Simulation summary

Within PBEsol, Ti3W3Al2C4 in P3m1, no. 156 (+1.6% uniaxial deformation along [0001]) is found to have a theoretical energy gap of 0.0 eV.
Within HSE06+D3, C28H12F4N4O2S2 in P-1 is found to have a theoretical energy gap of 0.7 eV.
Ag2S3 in Fdd2 was studied in HSE06, where its theoretical energy gap equals 2.0 eV.
Within rev-vdW-DF2, Ge6SnTe8 in R-3, no. 148 (shear strain of +1.5% between the [11-20] and [0001] directions) is found to have a theoretical energy gap of 0.0 eV.
Hf2VS2Se4 in P-3m1, no. 164 (-1.6% uniaxial deformation along [0001]) was studied in LDA, where its theoretical energy gap equals 0.0 eV.
brannerite-type zinc metavanadate (-2% uniaxial deformation along [001]) was studied in HSE12, where its theoretical energy gap equals 4.0 eV. Measurements on unstrained ZnV2O6 (C2/m) find a band gap of 2.09 eV (powder, diffuse reflectance).
CdOsBr6 in R-3 was studied in v2-sregTM, where its theoretical energy gap equals 0.0 eV.
Within HSE06+D3, Ga7AlTeSe7 in P3m1 (at 1 GPa) is found to have a theoretical energy gap of 1.4 eV.
Within HSE06, Ni2Co4Al3 in P-3m1, no. 164 (using the Ti2Co4Al3 cell parameters) is found to have a theoretical energy gap of 0.0 eV.
Within PBE0, MoPt2Se5Te in Cm, no. 8 (+1.5% uniaxial deformation along [010]) is found to have a theoretical energy gap of 1.0 eV.
barium manganite (BaMnO3) in P-3m1, no. 164 was studied in HSE06 (remark: not the ground state), where its theoretical energy gap equals 1.3 eV.
La2PdCuO6 in R-3, no. 148 was studied in PBEsol+DMFT, where its theoretical energy gap equals 1.1 eV.